Computed values

Calculations on a neutral In vacancy (site 1 of 3) in In3Al3N4As2 (Cm) (36-atom cell, from the pure elements) with DFT (r2SCAN) yield a formation energy of -0.30 eV. Calculations on YPd4Al3 (R-3m) with DFT (r2SCAN) yield a lattice parameter along the a axis of 4.281 Å and a c-axis length of 25.23 Å. With PBEsol+D3, we obtain for barium indate (Ba2In2O5) (C2/c) a calculated largest gap near EF of 0.838 eV and a calculated E_gap (HOMO-LUMO) of 0.838 eV. Measurements on Ba2In2O5 (Ima2) find an optical gap of 2.94 eV (at an unstated temperature, by diffuse reflectance spectroscopy, on a polycrystal). With DFT (LDA), we obtain for a Bi atom occupying a Te lattice site (next to 3 Ir) in RhIr2Te6 (C2/m) (8.33% Bi) a D(E) averaged from about 0.4 eV below to about 0.4 eV above EF of 0.397 states/eV per atom.